Compound	Space group	Case	Method	Remark	Result	lab value
NiCrAs<sub>2</sub>Se<sub>6</sub>	C2	at 4 GPa	rev-vdW-DF2	-	lattice constant a 6.390 Å; lattice constant b 11.03 Å; lattice constant c 6.071 Å; density 6.036 g/cm³; mean distance to the nearest neighbour 2.431 Å; shortest distance from Ni to its first shell of neighbours 2.389 Å	-
W<sub>2</sub>GeSi<sub>3</sub>	P2/m	-	PET-OMat-S (machine-learned potential)	-	formation energy -0.21 eV/atom	-
tin lead silicide Sn<sub>2</sub>Pb<sub>3</sub>Si<sub>3</sub>	R3m	-	PET-MAD-S 1.6 (machine-learned potential)	-	volume 31.5 Å³/atom	-
tantalum niobium phosphide TaNbP<sub>2</sub>	Imm2	+3% biaxial strain in the (100) plane, other dimensions held	PBEsol	-	mean distance to the nearest neighbour 2.565 Å; shortest distance from P to its first shell of neighbours 2.560 Å; longest distance from P to its first shell of neighbours 2.572 Å	-
Co<sub>4</sub>Ge<sub>7</sub>Si	C2	+1.5% uniaxial strain along [100]	PBE	-	lattice constant a 11.00 Å; lattice constant b 5.619 Å; lattice constant c 5.619 Å; density 7.383 g/cm³; mean distance to the nearest neighbour 2.447 Å; shortest distance from Si to its first shell of neighbours 2.426 Å	-
lithium tantalum niobium oxide Li<sub>2</sub>TaNbO<sub>6</sub>	R3	at 3 GPa	PBEsol	-	change in volume -2.273 %	-
nickel	P6<sub>3</sub>/mmc	no spin	LDA	-	density of states at the Fermi level 3.819 states/eV per atom; mean Fermi velocity 1.248 10⁵ m/s	-
Ni3B	R-3c	-	PBE	-	volume 10.1 Å³/atom	Ni3B (Pnma): volume 9.48 Å³/atom (293 K, diffraction)
KCsBrI	P4mm	+1% biaxial strain in the (100) plane	PET-OMAD-S (machine-learned potential)	-	energy relative to the unstrained cell 0.300 meV/atom; mean in-plane stress, positive in tension 0.107 GPa	-
Na2TaNbO6	P4/mmm	-	SevenNet-l3i5 (machine-learned potential)	-	volume 12.8 Å³/atom	-
tungsten diphosphide	C2/m	-	r2SCAN	-	shortest distance from P to its first shell of neighbours 2.184 Å; longest distance from P to its first shell of neighbours 2.746 Å	-
MoWSe<sub>2</sub>Te<sub>2</sub>	P3m1	-	PET-OMat-S (machine-learned potential)	doubtful: it includes the strain energy of another functional's geometry	formation energy -0.34 eV/atom	-
bismuth vanadium telluride BiVTe<sub>4</sub>	P-6m2	-	LDA	-	volume 27.4 Å³/atom	-
gallium aluminum arsenide Ga<sub>3</sub>AlAs<sub>4</sub>	Cm	-	HSE06@PBE	-	calculated smallest direct gap 1.398 eV	Ga0.75Al0.25As (alloy, F-43m): band gap 1.81 eV (film, 300 K, direct, reflectivity)
W4MoC5	Cm	at 5 GPa	r2SCAN	-	longest distance from C to its first shell of neighbours 2.196 Å; change in volume -1.232 %	-
SnGeSi<sub>4</sub>N<sub>8</sub>	Pm	-	PBE	-	bulk modulus 192 GPa	-
tungsten molybdenum sulfide W<sub>2</sub>MoS<sub>6</sub>	-	2D form, +4.8% uniaxial strain along a shortest lattice vector, other dimensions held	PBE	-	electron affinity 4.31 eV	-
CSi<sub>3</sub>	R3m	-	PBEsol	-	volume 14.4 Å³/atom	-
MgSnGe<sub>2</sub>N<sub>4</sub>	Cm	-	vdW-DF	-	hole mass (harmonic mean over directions) 0.861 m_e	-
TiGeO<sub>4</sub>	Cmmm	+1% biaxial strain in the (010) plane, other dimensions held	r2SCAN	-	calculated smallest direct gap 1.662 eV	-
barium tungsten vanadium oxide Ba<sub>3</sub>WV<sub>2</sub>O<sub>9</sub>	P6<sub>3</sub>/mmc	-	PBE+U	-	net magnetic moment 0.00 μB/atom	-
MgCdGa4O8	F-43m	+1% biaxial strain in the (001) plane	HSE06@PBE	-	calculated band gap 3.54 eV	-
TaWTe4	-	sheet	PBE	-	density of states within about 0.2 eV of the Fermi level 0.662 states/eV per atom	-
gallium aluminum nitride Ga<sub>5</sub>AlN<sub>6</sub>	P3m1	-	AM05	-	volume 11.3 Å³/atom	-
Sn2ZrGeS4Se4	C2	-	PBEsol0	-	calculated band gap 2.98 eV	-
WMoNbO9	P4mm	-	PBE	-	density of states within about 0.4 eV of the Fermi level 0.326 states/eV per atom	-
Mg2GeSiO6	Cc	-	MS2	doubtful: it includes the strain energy of another functional's geometry	formation energy -2.46 eV/atom	-
wurtzite silicon carbide	-	+0.75% biaxial strain in the (10-10) plane	GFN1-xTB (tight binding)	-	energy relative to the unstrained cell 1.802 meV/atom; mean in-plane stress, positive in tension 3.377 GPa	-
intermetallic FeCo<sub>2</sub>Pt	Pmm2	+0.8% uniaxial strain along [010]	LDA	-	net magnetic moment 1.53 μB/atom	-
magnesium osmium hydride Mg<sub>2</sub>OsH<sub>6</sub>	Fm-3m	-	HSE06@PBE	-	calculated band gap 4.62 eV	-
strontium iridium oxide Sr<sub>3</sub>Ir<sub>2</sub>O<sub>7</sub>	C2/m	-	PBEsol	doubtful	lattice constant b 5.634 Å	-
intermetallic Co<sub>2</sub>FeAl	Fm-3m	-	PET-OMat-S (machine-learned potential)	-	formation energy -0.36 eV/atom	Co2FeAl (alloy, Pm-3m): formation enthalpy -90 kJ/mol (298 K, high-temperature direct synthesis calorimetry)